Computed values

compound & space group & theory & computed band gap [eV] & experiment \\
\hline
BaAg2SiSe4 & I-42m & r2SCAN+rVV10 & 0.67 & band gap 1.83 eV (tetragonal) \\
SnSe & Ama2 & hybrid DFT (HSE06) & 0.79 & SnSe (Pnma): band gap 0.88 eV (polycrystal, 95% dense, UV-Vis-NIR reflectance) \\
lutetium zinc gold selenide LuZn$_3$AuSe$_5$ & P3m1 & r2SCAN+rVV10 & 1.37 & - \\
orthorhombic Cu$_2$CdGeS$_4$ & - & DD-r2SCANH with spin-orbit coupling & 1.73 & band gap 2.05 eV (orthorhombic) \\